Calculated properties

[PBEsol+D3] InCa (Pm-3m, #221): electronic DOS in a window of about ±0.2 eV centered on the Fermi energy = 0.491 states/eV per atom, Fermi velocity averaged over the Fermi surface = 8.843 10⁵ m/s
[DFT (PBE)] Li4Au2GePb (R3m): electronic DOS in a window of about ±0.2 eV centered on the Fermi energy = 0.257 states/eV per atom
[DFT (PBEsol)] Sn₂Ag₃Ni₃ (Amm2, #38), -2% biaxial strain in the (001) plane: electronic DOS in a window of about ±0.2 eV centered on the Fermi energy = 0.576 states/eV per atom, strain energy per atom = 4.912 meV per atom, average in-plane stress (tensile positive) = -2.439 GPa
[DFT-LDA] Mo₄TaTi (P2/m, #10), +1.5% biaxial strain in the (001) plane: electronic DOS in a window of about ±0.2 eV centered on the Fermi energy = 0.715 states/eV per atom, strain energy per atom = 7.764 meV per atom, average in-plane stress (tensile positive) = 5.283 GPa
[WC] ordered NiGe₀.₅Si₀.₅ (Pmn2₁, #31), +2% uniaxial strain along [100]: electronic DOS in a window of about ±0.2 eV centered on the Fermi energy = 0.278 states/eV per atom
[DFT (PBEsol)] TiTaC2 (R-3m), +3% biaxial strain in the (0001) plane, other dimensions held: electronic DOS in a window of about ±0.2 eV centered on the Fermi energy = 0.312 states/eV per atom, Fermi velocity averaged over the Fermi surface = 6.337 10⁵ m/s, strain energy per atom = 40.01 meV per atom, average in-plane stress (tensile positive) = 19.38 GPa
[AM05] TiB (Pnma), -1.6% biaxial strain in the (001) plane: electronic DOS in a window of about ±0.2 eV centered on the Fermi energy = 0.494 states/eV per atom
[rSCAN] NbTiN₂ (P4/mmm, #123), +2.4% biaxial strain in the (110) plane: electronic DOS in a window of about ±0.2 eV centered on the Fermi energy = 0.502 states/eV per atom, Fermi velocity averaged over the Fermi surface = 7.115 10⁵ m/s
[DFT (PBE)] ordered PdRuGe₀.₅Si₀.₅ (P-6m2, #187): electronic DOS in a window of about ±0.2 eV centered on the Fermi energy = 0.714 states/eV per atom
[r2SCAN meta-GGA] Pb2Si (Imm2), -1.5% uniaxial strain along [100]: electronic DOS in a window of about ±0.2 eV centered on the Fermi energy = 0.170 states/eV per atom, strain energy per atom = 1.081 meV per atom, applied uniaxial stress (σ > 0 for tension) = -0.559 GPa
[DFT (PBEsol)] CrTi3ZrN5 (I4mm), -1.6% biaxial strain in the (001) plane: electronic DOS in a window of about ±0.2 eV centered on the Fermi energy = 0.355 states/eV per atom, spin polarization near the Fermi level = -13.11 %, highest spin magnetic moment among all atomic sites = 1.918 μ_B, strain energy per atom = 10.58 meV per atom, average in-plane stress (tensile positive) = -11.33 GPa
[DFT (PBEsol)] Ni₂YB₂C (I4/mmm, #139), +1% biaxial strain in the (001) plane: electronic DOS in a window of about ±0.2 eV centered on the Fermi energy = 0.473 states/eV per atom
[DFT (PBE)] Pb₂Si₃C₃Sn₂ (R3m, #160): electronic DOS in a window of about ±0.2 eV centered on the Fermi energy = 0.220 states/eV per atom
[PW91] SnInCu₆ (P4/mmm, #123): electronic DOS in a window of about ±0.2 eV centered on the Fermi energy = 0.304 states/eV per atom
[WC] Ga₂Sc₂Li (P4/mbm, #127), +2.4% biaxial strain in the (100) plane, other dimensions held (remark: doubtful: the k-mesh, or the interpolation on it, may be too coarse): electronic DOS in a window of about ±0.2 eV centered on the Fermi energy = 0.781 states/eV per atom
[DFT (PBEsol)] MgC₁₂, sheet: electronic DOS in a window of about ±0.2 eV centered on the Fermi energy = 0.071 states/eV per atom
[DFT-LDA] TiCrO2Cl2 (Pmm2): electronic DOS in a window of about ±0.2 eV centered on the Fermi energy = 0.614 states/eV per atom, spin polarization near the Fermi level = 94.54 %, highest spin magnetic moment among all atomic sites = 3.056 μ_B
[DFT (PBEsol)] TaCo2 (Fd-3m): electronic DOS in a window of about ±0.2 eV centered on the Fermi energy = 1.408 states/eV per atom, spin polarization near the Fermi level = -15.22 %, highest spin magnetic moment among all atomic sites = 0.282 μ_B
[r2SCAN meta-GGA] NbSe₂, sheet: electronic DOS in a window of about ±0.2 eV centered on the Fermi energy = 0.898 states/eV per atom
[DFT (PBE)] AlNbTiC (P-3m1, #164), +1.2% uniaxial strain along [1-100] (remark: doubtful: the k-mesh, or the interpolation on it, may be too coarse): electronic DOS in a window of about ±0.2 eV centered on the Fermi energy = 0.319 states/eV per atom
[PBE+D3(BJ)] CaZn2 (P6/mmm), +1% biaxial strain in the (0001) plane: electronic DOS in a window of about ±0.2 eV centered on the Fermi energy = 0.666 states/eV per atom, Fermi velocity averaged over the Fermi surface = 5.889 10⁵ m/s
[r2SCAN meta-GGA] WP (P-6m2, #187): electronic DOS in a window of about ±0.2 eV centered on the Fermi energy = 0.348 states/eV per atom, Fermi velocity averaged over the Fermi surface = 7.245 10⁵ m/s
[DFT (PBEsol)] TaLaZn₂N₄ (I-4m2, #119): electronic DOS in a window of about ±0.2 eV centered on the Fermi energy = 0.029 states/eV per atom
[DFT (PBEsol)] MoTaSi₂ (R-3m, #166): electronic DOS in a window of about ±0.2 eV centered on the Fermi energy = 0.901 states/eV per atom, Fermi velocity averaged over the Fermi surface = 3.693 10⁵ m/s
[DFT-LDA] AuAg7InGa (Pm), on the lattice of AuAg7InSn: electronic DOS in a window of about ±0.2 eV centered on the Fermi energy = 0.316 states/eV per atom
[revPBE] Cu₂WTi (P4/mmm, #123): electronic DOS in a window of about ±0.2 eV centered on the Fermi energy = 1.027 states/eV per atom, Fermi velocity averaged over the Fermi surface = 3.351 10⁵ m/s
[rVV10] PdHfTe₄ (P2/m, #10): electronic DOS in a window of about ±0.2 eV centered on the Fermi energy = 0.473 states/eV per atom, modulus of rigidity (Hill average) = 13.28 GPa, Young's modulus E in the Hill approximation = 35.62 GPa, ν (Hill average) = 0.341, longitudinal sound velocity v_l (polycrystalline) = 2.705 km/s, transverse sound velocity v_t of the polycrystalline aggregate = 1.329 km/s
[r2SCAN meta-GGA] VFe (Pm-3m) (remark: doubtful): electronic DOS in a window of about ±0.2 eV centered on the Fermi energy = 0.892 states/eV per atom, Fermi velocity averaged over the Fermi surface = 3.688 10⁵ m/s, spin polarization near the Fermi level = 18.84 %, modulus of rigidity (Hill average) = 96.91 GPa, Young's modulus E in the Hill approximation = 226.3 GPa, elastic stiffness coefficient c11 = 238.2 GPa; vs lab value: shear modulus = 65.6 GPa (ultrasonic pulse-echo)
[DFT (PBE)] ReMoS₄, sheet, -1.5% biaxial strain in its plane: electronic DOS in a window of about ±0.2 eV centered on the Fermi energy = 0.462 states/eV per atom, strain energy per atom = 3.957 meV per atom, average in-plane stress σ_2D (+ tensile, − compressive) = -1.736 N/m
[r2SCAN meta-GGA] PbSnNi₃S₂ (R-3m, #166), +3% biaxial strain in the (0001) plane, other dimensions held: electronic DOS in a window of about ±0.2 eV centered on the Fermi energy = 0.485 states/eV per atom, strain energy per atom = 14.61 meV per atom, average in-plane stress (tensile positive) = 4.227 GPa
[AM05] Co2Si (P63/mmc), at 4 GPa: electronic DOS in a window of about ±0.2 eV centered on the Fermi energy = 0.890 states/eV per atom
[DFT-LDA] ZrS₂ (Fm-3m, #225) (remark: doubtful): electronic DOS in a window of about ±0.2 eV centered on the Fermi energy = 0.230 states/eV per atom